RPBE predicts that ZrS2 (zirconium disulphide) [Pca2_1, orthorhombic] (-1.5% [100] uniaxial strain) has a calculated VBM–CBM gap of 0.95 eV. In the lab, unstrained ZrS2 (P-3m1) shows a band gap of 1.82 eV. r2SCAN predicts that Y6TeO12 [R-3, rhombohedral] has a calculated VBM–CBM gap of 3.17 eV. HSE06 gives BaSr2Zr3O9 [P-3m1, trigonal] a calculated VBM–CBM gap of 4.83 eV. SCAN predicts that ordered GaP0.2Sb0.8 [P4/mmm, tetragonal] has a calculated VBM–CBM gap of 0.00 eV. HSE06@PBE gives cubic Ba2BiTaO6 (uniaxial strain ∥ [111]: +3%, transverse dimensions constant) a calculated VBM–CBM gap of 3.65 eV. In the lab, Ba2BiTaO6 (R-3) shows a band gap of 3.2 eV (film, 40 nm, optical absorption). PBEsol predicts that ReCl6 (rhenium(VI) chloride) [R-3, rhombohedral] (at 2 GPa) has a calculated VBM–CBM gap of 0.00 eV. PBEsol gives Mn3Co6Al2Sb [P-3m1, trigonal] a calculated VBM–CBM gap of 0.00 eV. LDA gives Co3Cu2 [Immm, orthorhombic] (+1.6% [100] uniaxial strain) a calculated VBM–CBM gap of 0.00 eV. r2SCAN+rVV10 gives MgGe2SiO5 [P3m1] a calculated VBM–CBM gap of 0.21 eV. PBEsol predicts that ScTiAl2O6 [P-3m1, trigonal] has a calculated VBM–CBM gap of 0.00 eV. PBEsol gives Ta2ReRu [Fm-3m, cubic] a calculated VBM–CBM gap of 0.00 eV. PBE predicts that Na4CaCS [P-6m2, hexagonal] has a calculated VBM–CBM gap of 0.00 eV. HSE06@PBE gives Sb2PClI2 [Pmc2_1, orthorhombic] a calculated VBM–CBM gap of 0.94 eV. PBE+D3(BJ) gives ordered MoS0.75Te1.25 [Pm, monoclinic] ((001) in-plane biaxial strain of +1.5%) a calculated VBM–CBM gap of 0.00 eV. PBE0@PBE predicts that PbSrHf2O6 [Amm2, orthorhombic] has a calculated VBM–CBM gap of 5.89 eV. LDA predicts that CaRu2ZrO6 [R32] (at 10 GPa) has a calculated VBM–CBM gap of 0.00 eV. rSCAN predicts that MoAg [Cmmm, orthorhombic] (+1% [001] uniaxial strain) has a calculated VBM–CBM gap of 0.00 eV. PBE gives LaAlRu [Imma] (+2.25% biaxial strain in the (001) plane) a calculated VBM–CBM gap of 0.00 eV. HSEsol predicts that wurtzite zinc monoxide has a calculated VBM–CBM gap of 2.39 eV. Measurements on it find a band gap of 3.37 eV (wurtzite). PBE0@PBE gives NaMgSb [P4/nmm] (-3.6% biaxial strain in the (001) plane) a calculated VBM–CBM gap of 2.09 eV. PBEsol predicts that Ga6AlP3As4 [R3m, rhombohedral] (-1.5% [11-20] uniaxial strain) has a calculated VBM–CBM gap of 0.90 eV. PBE gives FeCoPdNi [Pmmm, orthorhombic] (-3% [010] uniaxial strain) a calculated VBM–CBM gap of 0.00 eV. HSE06@PBE predicts that RbHSO4 (rubidium hydrogen sulphate) [P2_1/c, monoclinic] (at the lattice parameters of CsHSO4) has a calculated VBM–CBM gap of 7.09 eV. PBE0@PBE gives γ-TeO2 [P212121] (+2% biaxial strain in the (100) plane, other dimensions held) a calculated VBM–CBM gap of 4.73 eV. Experimentally, unstrained TeO2 (P41212) has an optical gap of 3.5 eV.